Simulation summary

According to rVV10, ordered MoS0.75Se0.25Te (space group P3m1, no. 156) (remark: without LO-TO splitting) has a top optical phonon of 404 cm⁻¹.

According to optB88-vdW, La2ZnSi (space group Fm-3m) has a density of states within about 0.2 eV of the Fermi level of 0.718 states/eV per atom and a mean Fermi velocity of 3.557 10⁵ m/s.

At the SevenNet-0 (machine-learned potential) level, ordered Mg0.25Hg0.25Zn0.5Te0.75Se0.25 (space group Cm, no. 8) shows a volume of 30.8 Å³ per atom.

At the AM05 level, Sn5GeSi4 (space group Imm2) shows an energy of formation of 0.12 eV per atom.

According to r2SCAN meta-GGA, MgCsRbBr4 (space group I4mm, no. 107) has a density of 3.724 g/cm³, a mean distance to the nearest neighbour of 2.930 Å, a lattice constant a of 5.366 Å, a lattice constant c of 17.41 Å and a mean distance from Br to its nearest neighbour of 2.680 Å.

According to HSE06 hybrid DFT, Ba2N2F (space group C2/c, no. 15) (-2% (001) biaxial strain) has a volume of 19.6 Å³ per atom.

When CS2 (Cmce) is measured, the highest zone-centre phonon is 1530 cm⁻¹ (ATR infrared). At the MACE-MPA-0+D3(BJ) (machine-learned potential) level, CS2 (space group Pa-3, no. 205) (remark: without LO-TO splitting) shows a top optical phonon of 1528 cm⁻¹.

At the DFT (PBEsol) level, Al3AuRu2 (space group Cmmm, no. 65) shows a longitudinal speed of sound in a polycrystal of 5.963 km/s, a transverse speed of sound in a polycrystal of 3.358 km/s and an elastic Debye temperature of 463.7 K.

According to vdW-DF2, CsBrCl2 (space group R-3m) (remark: without LO-TO splitting) has a top optical phonon of 234 cm⁻¹.

At the SevenNet-l3i5+D3(BJ) (machine-learned potential) level, chalcopyrite MgSiAs2 (space group I-42d, no. 122) (shear strain of +5.4% between the [001] and [100] directions) shows an energy relative to the unstrained cell of 6.200 meV/atom and a shear stress of 1.578 GPa.

According to DFT (PBEsol), Nb2Ta2CN3 (space group Pmm2, no. 25) has an elastic Debye temperature of 642.9 K.

According to r2SCAN meta-GGA, HgZnMgO3 (space group P2/m, no. 10) (uniaxial strain ε = -1% along [001]) has a static permittivity of 13.6.